First-principles data

MACE-MPA-0 (machine-learned potential) predicts that Pb2LaNbS5O (Pmm2) (remark: doubtful: the cell and its end members may not have kept one structure) has an energy of mixing from Pb2LaNbO6 and Pb2LaNbS6 in the Pmm2 structure of 0.620 meV/atom.
DFT (PBE) gives an orthorhombic TaV(100) slab (No. 65) (8.0 Å film) a mean distance to the nearest neighbour of 2.618 Å, a distance between the film's outermost nuclei of 6.199 Å and a shortest distance between two atoms of 2.553 Å.
r2SCAN meta-GGA predicts that C(N) (site 2 of 5) in monoclinic Ga6N5P (No. 8) (10% C) has a theoretical gap between filled and empty levels of 0.000 eV.
PET-OMat-S+D3(BJ) (machine-learned potential) predicts that LiNbO3-type LiO3Ta has a volume of 10.5 Å³ per atom. In the lab, it shows a volume of 10.57 Å³/atom (293 K, diffraction).
DFT (PBEsol) gives neutral Ni(i) in monoclinic IrNi2PtSi4 (No. 6) (32-atom cell, from the pure elements) a formation energy of 0.43 eV.
rev-vdW-DF2 gives P substituting for Si (site 5 of 6) in NbSi6C7 (R3m) (16.7% P) a density of states within about 0.4 eV of the Fermi level of 0.207 states/eV per atom.
DFT (PBEsol) gives neutral V(As) (site 3 of 3) in triclinic ordered In0.5Ga0.5P0.5As0.5 (No. 1) (24-atom cell, from the pure elements) (remark: doubtful) a formation energy of 2.18 eV.
DFT (PBE) predicts that a monoclinic O4RhRu(001) slab (No. 14) (10.3 Å film) has a surface energy of 1.28 J/m².
DFT (PBE) gives a B2 RuZr(110) slab (9.1 Å film) a density of states within about 0.2 eV of the Fermi level of 0.769 states/eV per atom.
revPBE gives a tetragonal ordered Sc0.5In0.5N(110) slab (No. 123) (9.1 Å film) an electron affinity of 3.57 eV.
DFT (PBE) predicts that trigonal As2B6PSb3 (No. 157) has a formation energy of 0.22 eV per atom.
PBE+D3(BJ) gives triclinic ordered SiSe1.5S0.5 (No. 1) a theoretical band gap of 1.73 eV.
SevenNet-l3i5 (machine-learned potential) predicts that a neutral Y vacancy in LaYAl2O6 (R32) (40-atom cell, from the pure elements) has a formation energy of 11.20 eV.
RPBE gives cubic Pb (No. 225) a volume of 33.8 Å³ per atom. In the lab, it shows a volume of 30.32 Å³/atom (diffraction).
DFT (PBE) predicts that triclinic ordered AgAl0.5In0.5Cl4 (No. 2) (remark: doubtful) has a hole mass (harmonic mean over directions) of 3.843 m_e.
r2SCAN meta-GGA predicts that neutral Lu(Pd) in L12 LuPd3 (32-atom cell, Lu-rich) (remark: doubtful) has a formation energy of -1.47 eV.
r2SCAN meta-GGA gives the (100) surface of ThPt2Si2 (P4/nmm) (8.5 Å film) a work function of 4.05 eV.
MACE-MPA-0 (machine-learned potential) predicts that neutral V(Nb) in triclinic N3NbTi2 (No. 2) (24-atom cell, from the pure elements) has a formation energy of 1.74 eV.
r2SCAN meta-GGA predicts that a tetragonal Al2CoCu(110) slab (No. 123) (12.2 Å film) (remark: doubtful) has a work function of 4.73 eV.
r2SCAN meta-GGA gives trigonal ordered Cd0.75Zn0.25S0.5Se0.5 (No. 156) a lattice constant a of 4.147 Å and a lattice constant c of 13.76 Å.
r2SCAN meta-GGA gives orthorhombic IrO4Ru (No. 65) a density of states within about 0.2 eV of the Fermi level of 0.432 states/eV per atom.
r2SCAN meta-GGA gives monoclinic AlN6Sc4Y (No. 12) a hole mass (harmonic mean over directions) of 0.394 m_e and an energy of mixing from YSc5N6 and YAl5N6 in the C2/m structure of 63.87 meV/atom.
r2SCAN meta-GGA gives a m-O2Zr(100) slab (10.1 Å film) an ionization potential of 7.55 eV.
DFT (PBE) predicts that Sb(Sn) (site 2 of 2) in monoclinic ordered Sn0.5Si0.5O2 (No. 3) (1 in 6) has a lattice constant a of 5.310 Å, a lattice constant b of 5.656 Å, a lattice constant c of 9.879 Å, a mean distance from the doped site to its 4 nearest neighbours of 1.985 Å and a change in volume per atom of -0.668 %.
DFT (PBE) predicts that neutral H(i) in Ge (32-atom cell) has a largest shift of a host atom of 0.441 Å.
HSE06@PBE gives an orthorhombic Cd2PbS3(100) slab (No. 44) (8.4 Å film) a theoretical band gap of 2.54 eV.
DFT (PBE) predicts that a (110) slab of W (about 11 Å thick, with Ta for the outermost W) has a density of states within about 0.2 eV of the Fermi level of 0.587 states/eV per atom.
DFT (PBEsol) predicts that N(O) (next to 4 Mg and 2 Zn) in tetragonal CrMg6O8Zn (No. 123) (1 in 16) has a density of states within about 0.4 eV of the Fermi level of 0.041 states/eV per atom, a spin polarisation near the Fermi level of 95.34 %, a net spin moment of the cell of 7 μB and a largest spin moment on one atom of 2.711 μB.
SCAN gives triclinic ordered In0.5Al1.5BN3 (No. 1) (remark: doubtful: the cells may differ in a second way, such as a distortion that only some of them made, so their differences needn't come from the stated change) a hole mass (harmonic mean over directions) of 1.614 m_e.
HSE03 gives hexagonal Na3P (No. 194) a theoretical band gap of 0.86 eV.
DFT (PBE) predicts that orthorhombic ordered Cs1.5Rb0.5PdBiAs (No. 38) (remark: doubtful: the cell and its end members may not have kept one structure) has an energy of mixing from Cs2PdBiAs and Rb2PdBiAs in the Amm2 structure of 2.955 meV/atom.
DFT (PBEsol) predicts that a columbite O2Ti(010) slab (11.0 Å film) has a mean distance to the nearest neighbour of 1.842 Å, a distance between the film's outermost nuclei of 9.790 Å and a shortest distance between two atoms of 1.797 Å.